| crystal | space group | observed | method | remark | computed bandgap [eV] |
|---|---|---|---|---|---|
| orthorhombic copper manganite | Imma, orthorhombic | - | r2SCAN+rVV10 | - | 0.37 |
| monoclinic ordered Ba0.5Sr0.5PSe3 | Pc, monoclinic | - | HSE06 | - | 3.17 |
| orthorhombic Ba2TiPoO6 | Pmmn, orthorhombic | - | HSE06 | - | 3.65 |
| monoclinic CsLu6SbS11 | Pm, monoclinic | - | HSE06 | - | 2.15 |
| cubic GeCF8 | F-43m, cubic | - | HSE06 | - | 8.52 |
| CuAuI2 | Cmme | - | DD-r2SCANH with spin-orbit coupling | - | 2.21 |
| hexagonal Tm3Lu3PtBi2 | P-62m, hexagonal | - | r2SCAN | 4f levels left out | 0.00 |
| orthorhombic Ra2BaTiS5 | Fmmm, orthorhombic | - | HSE06 | - | 2.34 |
| triclinic PbPdF8 | P-1, triclinic | - | r2SCAN | - | 2.05 |
| orthorhombic SbB2O4F | Pmn21, orthorhombic | - | r2SCANh | - | 5.29 |
| Rb2PbF6 | P-3m1 | - | HSE06 | - | 5.65 |
| AgGaSe2 | P-4m2 | AgGaSe2 (I-42d): band gap = 1.77 eV (optical transmission edge) | HSE06 | - | 0.95 |
| cubic Tl2CuScBr6 | Fm-3m, cubic | - | DD-r2SCANH with spin-orbit coupling | - | 3.62 |
| Li11BiO8 | P-1 | - | HSE06 | - | 3.40 |
| hexagonal CsCaBi | P63/mmc, hexagonal | - | HSEsol | - | 0.58 |
| CaCu2S2 | P-3m1 | - | HSE06 | - | 1.49 |
| monoclinic ordered LiSr0.5Ca0.5F3 | P21/m, monoclinic | - | HSE06 | - | 10.10 |
| monoclinic Al2(CN2)3 | C2/m, monoclinic | - | r2SCAN | - | 3.12 |
| tetragonal MnAlSi | P4/nmm, tetragonal | - | PBE | - | 0.51 |
| Cr2O3 | Pbcn | Cr2O3 (R-3c): band gap = 3.4 eV | r2SCAN+U | - | 3.00 |
| rhombohedral NaTbO2 | R-3m, rhombohedral | - | HSE06 | 4f levels left out | 5.96 |
| tetragonal Zr3Cr4Ge4 | I4/mmm, tetragonal | - | PBEsol | - | 0.00 |
| hexagonal calcium sulphate | P6222, hexagonal | - | HSE06 | - | 7.60 |
| orthorhombic CrOF | Pca21, orthorhombic | - | HSE06 | - | 4.12 |
| VO2 | P21/c | optical gap = 0.6 eV (monoclinic M1, insulating phase) | r2SCANh | - | 1.42 |
| hexagonal yttrium monotelluride | P63/mmc, hexagonal | YTe (Fm-3m): band gap = 0 eV (a metal, no gap) | r2SCAN | - | 0.00 |
| Nb2N | P-3m1 | Nb2N (hexagonal, P63/mmc): band gap = 0 eV (a metal, no gap) | r2SCAN+rVV10 | - | 0.00 |
| orthorhombic MnSI | Pmmn, orthorhombic | - | r2SCAN+rVV10 | - | 0.00 |
| orthorhombic potassium aurate | Pmmm, orthorhombic | - | r2SCAN | - | 1.43 |
| triclinic Cd3SeI4 | P1, triclinic | - | HSE06 | - | 2.99 |
| cubic Lu2MgO4 | Fd-3m, cubic | - | HSE06 | - | 5.44 |
| rhombohedral gallium sesquisulfide | R3m, rhombohedral | Ga2S3 (Cc): band gap = 3.2 eV | HSE06 | - | 2.64 |